Calculated properties

Crystal	Symmetry	System	Method	Calculated electronic band gap [eV]	experiment
tetragonal SnCd3Se4	P4/mmm	-	revPBE	0.00	-
rock salt ScS	-	ε_biax = +1% in the (111) plane	RPBE	0.00	unstrained ScS (Fm-3m): band gap = 0 eV (metallic, no gap)
zinc blende AlP	-	+2.25% [001]/[110] shear strain	GW (G0W0 from PBE)	2.20	unstrained AlP (F-43m): band gap = 2.45 eV (300 K, indirect)
AgCs2SbCl6 double perovskite	-	-	DFT (LDA)	0.94	-
tetragonal AlGa2N3	I-4m2	-	DFT-PBEsol	2.39	AlGa2N3 (alloy, P63mc): band gap = 4.09 eV (film, photoluminescence peak)
2H-Si	-	-	SCAN	0.66	band gap = 1.2 eV (4-layer polytype, optical transmission)
MgO	-	ε_biax = -3.6% in the (111) plane	DFT-HSE06	6.91	unstrained MgO (rock-salt, Fm-3m): band gap = 7.8 eV (approximate)
rutile SnO2	P4_2/mnm	under an applied pressure of 12 GPa	GW (G0W0 from PBE)	3.06	SnO2 (P42/mnm) at ambient pressure: band gap = 3.5 eV (approximate)
zinc-blende CdSe	F-43m	-	GW (G0W0 from PBE)	1.27	band gap = 1.67 eV (zincblende)
rhombohedral VTaHfC2	R3m	-	DFT (LDA)	0.00	-
D022 Al3Ta	-	under an applied pressure of 3 GPa	DFT-PBEsol	0.00	Al3Ta (I4/mmm) at ambient pressure: band gap = 0 eV (metallic, no gap)
CuAu-ordered Ga0.5Al0.5N	-	-	DFT-PBEsol	2.78	-
hexagonal SiC	P-6m2	(0001) plane strained biaxially by -1.5%, remaining dimensions unchanged	GFN1-xTB (tight binding)	2.36	unstrained SiC (phase not stated): band gap = 3.23 eV (one of several polytypes)
hexagonal PdCd	P-6m2	-	DFT-r2SCAN	0.00	-
trigonal MoHfCP	P3m1	-	DFT-r2SCAN	0.00	-
rhombohedral LiSbTe2	R-3m	-	rSCAN	0.96	-